According to PBEsol, HfScTi$_4$ (No. 174) has a volume of 18.5 Å³ per atom.
According to PET-OMat-S (machine-learned potential), AuCu$_2$Sn$_2$ (No. 156) has a volume of 19.2 Å³ per atom.
According to r2SCAN, cubic perovskite cesium cadmium chloride ((001) in-plane biaxial strain of +4.5%) has a volume of 30.9 Å³ per atom. As measured, unstrained CsCdCl3 (Pm-3m) has a volume of 28.12 Å³/atom (diffraction).
According to PET-OMAD-S (machine-learned potential), SrSn4Se2S3 (Immm) has a volume of 25.5 Å³ per atom.
According to r2SCAN-L, CN$_3$NbW$_3$ (No. 25) has a volume of 10.5 Å³ per atom.
At the PBEsol level, PtV (No. 221) shows a volume of 14.6 Å³ per atom. Experiment gives PtV (P4/mmm) a volume of 14.08 Å³/atom (diffraction).
At the PET-MAD-S 1.6 (machine-learned potential) level, WC-type molybdenum phosphide shows a volume of 14.4 Å³ per atom. Experiment gives MoP (P-6m2) a volume of 14.35 Å³/atom (diffraction).
According to SCAN, AlCuPt$_2$ (No. 225) has a volume of 13.4 Å³ per atom.
At the HSE12 level, half-Heusler MgPtSb (No. 216) shows a volume of 20.5 Å³ per atom.
At the PBE0 level, GeMg$_2$Se$_4$ (No. 227) (at a pressure of 3 GPa) shows a volume of 21.8 Å³ per atom.
According to rev-vdW-DF2, BTe (R3m) has a volume of 21.0 Å³ per atom.
According to r2SCAN, ordered In$_{0.2}$Ga$_{0.4}$Al$_{0.4}$P (No. 44) has a volume of 21.3 Å³ per atom.
According to BEEF-vdW, BeTe$_4$Zn$_3$ (No. 215) has a volume of 28.2 Å³ per atom.
At the LDA level, Cu3Au-type Cu$_3$Pd shows a volume of 11.8 Å³ per atom. In the lab, it shows a volume of 12.56 Å³/atom (diffraction).
At the PET-OMat-S (machine-learned potential) level, ordered GeS$_{0.25}$Se$_{0.25}$Te$_{0.5}$ (No. 160) shows a volume of 25.4 Å³ per atom.
According to r2SCAN, RuRh2Pt (I-4m2) (+0.5% uniaxial strain along [001]) has a volume of 14.0 Å³ per atom.
According to PBEsol, Mo2RhNi (Pmmm) has a volume of 13.5 Å³ per atom.
At the PBEsol level, ordered Ba$_{0.25}$Sr$_{0.5}$Ca$_{0.25}$Se (No. 65) ((010) in-plane biaxial strain of +1.5%) shows a volume of 30.6 Å³ per atom.
According to r2SCAN-L, LaAu2Zn2 (I4/mmm) (+1% uniaxial strain along [001]) has a volume of 21.1 Å³ per atom.
According to HSE06, ZrCdGa2 (P4/mmm) has a volume of 18.3 Å³ per atom.
At the OFR2 level, Al$_4$Co$_3$Ru (No. 123) shows a volume of 11.7 Å³ per atom.
According to r2SCAN, otavite (cadmium carbonate) (No. 167) (at a pressure of 6 GPa) has a volume of 11.0 Å³ per atom. In the lab, CdCO3 (R-3c) at ambient pressure shows a volume of 11.39 Å³/atom (diffraction).
According to r2SCAN, CaOsPtSi2 (I-4m2) has a volume of 16.9 Å³ per atom.
According to PET-MAD-S 1.6 (machine-learned potential), Ge$_2$TaTi$_3$ (No. 164) has a volume of 15.8 Å³ per atom.